Within BEEF-vdW, Ba3Ga4Ge2 in C2/m, no. 12 (+0.75% biaxial strain in the (001) plane) is found to have a calculated band gap of 0.0 eV.
Within HSE06 hybrid DFT, GeSb4Se7 in P-3m1, no. 164 is found to have a calculated band gap of 0.4 eV.
C2Cl4N3P in Cmcm, no. 63 (at 1 GPa) was studied in LC-ωPBE, where its calculated band gap equals 10.9 eV.
Bi2SbTe3 in P-3m1, no. 164 (-4.5% uniaxial strain along [0001]) was studied in DFT-LDA, where its calculated band gap equals 0.0 eV.
SbF3 in Ama2, no. 40 was studied in HSE06+D3(BJ), where its calculated band gap equals 5.7 eV. As measured, it has an optical gap of 4.3 eV (UV-vis-NIR absorption edge).
Within DD-r2SCANH, CB4Cl6O in R3m, no. 160 (at 0.5 GPa) is found to have a calculated band gap of 7.4 eV.
CdSiAsN in I212121, no. 24 was studied in HSE06 hybrid DFT, where its calculated band gap equals 0.0 eV.
MoNiAg2Al6 in Amm2 (-1% uniaxial strain along [100]) was studied in HSE06 hybrid DFT, where its calculated band gap equals 0.0 eV.
Ca6SnSiO2 in P4/mmm (+1.2% biaxial strain in the (110) plane) was studied in WC, where its calculated band gap equals 0.0 eV.
Within GGA-PBEsol, Nb5Sb in Cmmm, no. 65 is found to have a calculated band gap of 0.0 eV.
Within HSEsol, W2MoSe4Te2 in P-6m2, no. 187 is found to have a calculated band gap of 1.2 eV.
Within DFT-LDA, Y2BiO2 in I4/mmm (at 2.5 GPa) is found to have a calculated band gap of 0.0 eV. Experimentally, Y2BiO2 (I4/mmm) at ambient pressure has a band gap of 0 eV (a metal, no gap).
Within HSE12, Se in C2/m, no. 12 is found to have a calculated band gap of 0.0 eV. In experiments on Se (grey selenium), the band gap is 1.8 eV (300 K).
Within GW (G0W0@HSE06), C4H6N2Te2Pb in Pmmn, no. 59 (at 1 GPa) is found to have a calculated band gap of 3.4 eV.
FeCo6Ga3 in P21/m, no. 11 (-3% uniaxial strain along [100]) was studied in r2SCAN meta-GGA, where its calculated band gap equals 0.0 eV.
thiourea (CH4N2S) in Pnma was studied in r2SCAN+D4, where its calculated band gap equals 3.7 eV.